Calculated properties

Mn3Ni [Pm-3m]; PBEsol (remark: not the ground state); net magnetic moment μ: 0.00 Bohr magnetons per atom
Cd2CrO4 [I4/mmm], at 15 GPa; PBE; net magnetic moment μ: 0.27 Bohr magnetons per atom
MnO6PbTi2 [P4/mmm]; r²SCAN; net magnetic moment μ: 0.50 Bohr magnetons per atom
Ni3Fe [C2/m], -0.5% biaxial strain in the (001) plane; revPBE; net magnetic moment μ: 1.18 Bohr magnetons per atom; vs experiment: unstrained Ni3Fe (Pm-3m): saturation moment per atom = 1.183 μB (magnetic induction)
CoNiPt [Imm2]; LDA; net magnetic moment μ: 0.92 Bohr magnetons per atom
Fe2Mn2Ni3Pd [Pmmm], +0.75% uniaxial strain parallel to [010]; AM05; net magnetic moment μ: 1.84 Bohr magnetons per atom
Al4PtTi2V [Pmmm], at 4 gigapascals; PW91; net magnetic moment μ: 0.25 Bohr magnetons per atom
Ca2O6RuTi [P4/mmm]; rVV10; net magnetic moment μ: 0.07 Bohr magnetons per atom
Mg2LaCo9 [R-3m]; PBE (remark: doubtful); net magnetic moment μ: 1.05 Bohr magnetons per atom
FeS2SeTi2 [C2]; r²SCAN; net magnetic moment μ: 0.00 Bohr magnetons per atom
FeHfO6Sr2 [Fm-3m]; LAK; net magnetic moment μ: 0.20 Bohr magnetons per atom
Cr4KNi3O12 [Im-3]; r²SCAN; net magnetic moment μ: 0.65 Bohr magnetons per atom
alpha-elemental iron; LAK; net magnetic moment μ: 2.59 Bohr magnetons per atom; vs experiment: saturation moment per atom = 2.2 μB (bulk)
Co2FeNb2O8 [C2/c]; r²SCAN; net magnetic moment μ: 0.77 Bohr magnetons per atom
Ca2Mn3O5 [Cmmm]; r²SCAN; net magnetic moment μ: 1.24 Bohr magnetons per atom
VBrCl [Cm], at 1.5 GPa; PBE+D3(BJ); net magnetic moment μ: 0.00 Bohr magnetons per atom
double perovskite strontium copper tungstate; WC; net magnetic moment μ: 0.00 Bohr magnetons per atom
CdCo5O8 [F-43m]; PBE+U; net magnetic moment μ: 0.21 Bohr magnetons per atom
AlMn2O4 [Imma]; PBE; net magnetic moment μ: 0.00 Bohr magnetons per atom
Ba2RuSnO6 [P4/mmm]; PBEsol; net magnetic moment μ: 0.20 Bohr magnetons per atom
TiCoZn2 [Fm-3m], on the lattice of TiPdZn2; r²SCAN; net magnetic moment μ: 0.37 Bohr magnetons per atom
strontium chromium rhenium oxide (Sr2CrReO6) [Fm-3m], under biaxial strain of -3.6% in the (111) plane, other dimensions fixed; PBEsol (remark: doubtful); net magnetic moment μ: 0.10 Bohr magnetons per atom; vs experiment: Sr2CrReO6 (Fm-3m): saturation moment per atom = 0.129 μB (film, magnetometry)
FeO6Pb2Ta [Fm-3m], biaxially strained by +2% in the (111) plane; WC (remark: doubtful); net magnetic moment μ: 0.50 Bohr magnetons per atom
F2FeO2Ti [C2/c]; PBE+U; net magnetic moment μ: 0.00 Bohr magnetons per atom